- CeNiSi2 (Cmcm), -3% biaxial strain in the (001) plane: PBE lattice constant a 3.988 Å, lattice constant b 15.83 Å, lattice constant c 4.144 Å, density 6.473 g/cm³, mean distance to the nearest neighbour 2.451 Å, shortest distance from Si to its first shell of neighbours 2.252 Å; vs experiment: unstrained CeNiSi2 (CeNiSi2 type, Cmcm): density 6.12 g/cm³ (X-ray density, X-ray diffraction)
- Au2PbP2 (Cmcm), +1.5% biaxial strain in the (001) plane: PBEsol lattice constant a 3.280 Å, lattice constant b 11.56 Å, lattice constant c 11.11 Å, density 10.45 g/cm³, mean distance to the nearest neighbour 2.406 Å, shortest distance from Pb to its first shell of neighbours 2.915 Å; vs experiment: Au2PbP2 (Cmcm): a = 3.236, b = 11.371, c = 11.218 Å (X-ray diffraction, on the paper's own axes)
- FeF2 (P42/mnm): PBEsol lattice constant a 4.638 Å, lattice constant c 3.301 Å, density 4.389 g/cm³, mean distance to the nearest neighbour 1.971 Å; vs experiment: a = 4.69, c = 3.31 Å (rutile), density 4.28 g/cm³ (rutile)
- ordered In0.5Ga0.5S (P-6m2): rev-vdW-DF2 lattice constant a 3.744 Å, lattice constant c 15.83 Å, density 4.299 g/cm³, mean distance to the nearest neighbour 2.451 Å, shortest distance from Ga to another atom 2.392 Å
- beta-Sn3N4 (P63/m), -0.75% uniaxial strain along [11-20]: PBE lattice constant a 8.957 Å, lattice constant c 3.474 Å, density 5.707 g/cm³, mean distance to the nearest neighbour 2.051 Å, shortest distance from N to its first shell of neighbours 2.047 Å, longest distance from N to its first shell of neighbours 2.078 Å; vs experiment: unstrained Sn3N4 (γ, spinel, Fd-3m): density 7.42 g/cm³
- Sn3Fe5K2 (I4/mmm): PBE lattice constant a 4.519 Å, lattice constant c 21.84 Å
- LaSi2NbO8 (I-4m2), +2.25% biaxial strain in the (001) plane: PBE lattice constant a 7.102 Å, lattice constant c 5.962 Å, density 4.593 g/cm³, mean distance to the nearest neighbour 1.764 Å, shortest distance from La to its first shell of neighbours 2.410 Å, longest distance from La to its first shell of neighbours 2.453 Å
- Ga9Co3Nd2 (Cmcm): PBE lattice constant a 12.87 Å, lattice constant b 7.484 Å, lattice constant c 9.595 Å
- Sn2GeC (P-4m2), -2% biaxial strain in the (001) plane: r2SCAN lattice constant a 3.855 Å, lattice constant c 5.760 Å, density 6.249 g/cm³, mean distance to the nearest neighbour 2.343 Å, shortest distance from C to its first shell of neighbours 2.273 Å, longest distance from C to its first shell of neighbours 2.273 Å
- MoNbSe4 (Cm): r²SCAN+rVV10 lattice constant a 12.89 Å, lattice constant b 3.394 Å, lattice constant c 5.882 Å, density 6.591 g/cm³, mean distance to the nearest neighbour 2.548 Å, β of the conventional cell 98.83 °
- InCuI4 (P-3m1), +1.2% biaxial strain in the (0001) plane: PBE+D3(BJ) lattice constant a 4.139 Å, lattice constant c 25.85 Å, density 5.941 g/cm³, mean distance to the nearest neighbour 2.944 Å, shortest distance from Cu to its first shell of neighbours 2.821 Å, longest distance from Cu to its first shell of neighbours 2.823 Å
- GaSe, sheet: r2SCAN lattice constant a 3.768 Å, mean distance to the nearest neighbour 2.452 Å, height between the outermost atoms 4.754 Å, shortest distance from Se to its first shell of neighbours 2.464 Å, longest distance from Se to its first shell of neighbours 2.464 Å
- MnTb2SbO7 (Imma): PBE+U lattice constant a 7.148 Å, lattice constant b 7.492 Å, lattice constant c 10.37 Å
- TiB (Pnma): PBE lattice constant a 6.115 Å, lattice constant b 3.053 Å, lattice constant c 4.567 Å, density 4.572 g/cm³, mean distance to the nearest neighbour 2.083 Å, shortest distance from B to its first shell of neighbours 1.811 Å; vs experiment: a = 6.14, b = 3.06, c = 4.57 Å (polycrystal, Debye-Scherrer X-ray powder diffraction, on the paper's own axes), density 4.565 g/cm³ (X-ray density)
- TiHf2Se4Te2 (P3m1), +0.8% biaxial strain in the (0001) plane: r²SCAN+D3(BJ) lattice constant a 3.782 Å, lattice constant c 19.04 Å, density 6.874 g/cm³, mean distance to the nearest neighbour 2.677 Å, shortest distance from Ti to its first shell of neighbours 2.558 Å, longest distance from Ti to its first shell of neighbours 2.811 Å
- Sn2Zn4SiGeO12 (R3): PBE lattice constant a 5.168 Å, lattice constant c 27.21 Å, density 6.268 g/cm³, mean distance to the nearest neighbour 1.924 Å
- ErEuLiSe3 (C2/m): PBE+U lattice constant a 17.62 Å, lattice constant b 4.105 Å, lattice constant c 8.638 Å, β of the conventional cell 104.2 °
- RuZrSr2O6 (P4/mmm), -1% uniaxial strain along [001]: PBEsol lattice constant a 5.702 Å, lattice constant c 3.957 Å, density 5.984 g/cm³, mean distance to the nearest neighbour 2.145 Å, shortest distance from Ru to its first shell of neighbours 1.972 Å, longest distance from Ru to its first shell of neighbours 1.978 Å
- Ga4TeSe3 (P-3m1), P-3m1 order with 17% unlike pairs: r²SCAN+D3(BJ) lattice constant a 3.837 Å, lattice constant c 32.56 Å, density 5.148 g/cm³, mean distance to the nearest neighbour 2.470 Å
- InCuSe2 (P-4m2), at 1 GPa: PBEsol lattice constant a 4.081 Å, lattice constant c 5.710 Å, density 5.872 g/cm³, mean distance to the nearest neighbour 2.440 Å, shortest distance from In to its first shell of neighbours 2.605 Å, longest distance from In to its first shell of neighbours 2.605 Å; vs experiment: InCuSe2 (chalcopyrite, I-42d) at ambient pressure: density 5.77 g/cm³
- InScAl2N4 (P3m1), at 3 GPa: PBE lattice constant a 3.312 Å, lattice constant c 10.68 Å, density 4.415 g/cm³, mean distance to the nearest neighbour 1.962 Å, shortest distance from In to its first shell of neighbours 2.090 Å, longest distance from In to its first shell of neighbours 2.181 Å
- Y2Ga5BN8 (P3m1), at 9 GPa: PBE lattice constant a 3.226 Å, lattice constant c 21.20 Å, density 5.643 g/cm³, mean distance to the nearest neighbour 1.901 Å, mean distance from the Ga site to its 4 nearest neighbours 1.953 Å
- BiMn (P63/mmc), at 1.5 GPa: PBEsol lattice constant a 4.186 Å, lattice constant c 5.587 Å, density 10.34 g/cm³, mean distance to the nearest neighbour 2.792 Å, shortest distance from Bi to its first shell of neighbours 2.792 Å, longest distance from Bi to its first shell of neighbours 2.792 Å; vs experiment: BiMn (NiAs type, P63/mmc) at ambient pressure: a = 4.27, c = 6.15 Å; BiMn (hexagonal, P63/mmc) at ambient pressure: density 8.8 g/cm³
- Ni9Pt2Fe (Cmmm): PBE lattice constant a 5.130 Å, lattice constant b 15.38 Å, lattice constant c 3.607 Å, density 11.37 g/cm³, mean distance to the nearest neighbour 2.509 Å, shortest distance from Fe to its first shell of neighbours 2.498 Å
- ordered Zr0.25Ti0.75N (R-3m), +1.5% biaxial strain in the (0001) plane: PBE lattice constant a 3.115 Å, lattice constant c 29.74 Å, density 5.799 g/cm³, mean distance to the nearest neighbour 2.172 Å, shortest distance from Ti to its first shell of neighbours 2.159 Å, longest distance from Ti to its first shell of neighbours 2.160 Å
- ordered Ta0.625Nb0.375C (R3m): PBE lattice constant a 3.168 Å, lattice constant c 62.08 Å, density 11.81 g/cm³, mean distance to the nearest neighbour 2.235 Å, shortest distance from Ta to its first shell of neighbours 2.226 Å, longest distance from Ta to its first shell of neighbours 2.245 Å
- Co9Rh2Ir (P-62m), +2.25% biaxial strain in the (0001) plane: PBE lattice constant a 4.603 Å, lattice constant c 8.078 Å, density 10.40 g/cm³, mean distance to the nearest neighbour 2.501 Å, shortest distance from Rh to its first shell of neighbours 2.608 Å, longest distance from Rh to its first shell of neighbours 2.658 Å
- Rb2B2VO6 (R-3m): PBE+U lattice constant a 5.203 Å, lattice constant c 18.84 Å
- MoIrO5 (Amm2): r2SCAN lattice constant a 3.762 Å, lattice constant b 3.922 Å, lattice constant c 12.38 Å, density 6.692 g/cm³, mean distance to the nearest neighbour 1.885 Å, shortest distance from Ir to its first shell of neighbours 1.881 Å
- MoCrN2 (Cm), +1.2% biaxial strain in the (100) plane: PBEsol lattice constant a 9.518 Å, lattice constant b 5.597 Å, lattice constant c 5.437 Å, density 8.071 g/cm³, strain normal to the (100) plane -0.887 %
- Si6Ge3CSn2 (Cm), -2.25% biaxial strain in the (001) plane: r2SCAN lattice constant a 16.62 Å, lattice constant b 3.810 Å, lattice constant c 7.943 Å, density 4.311 g/cm³, mean distance to the nearest neighbour 2.265 Å, shortest distance from Ge to its first shell of neighbours 2.052 Å
- Al2Ga2InP5 (Imm2), -2.4% biaxial strain in the (010) plane: LDA lattice constant a 3.793 Å, lattice constant b 3.957 Å, lattice constant c 26.87 Å, density 3.813 g/cm³, mean distance to the nearest neighbour 2.336 Å, shortest distance from Al to its first shell of neighbours 2.324 Å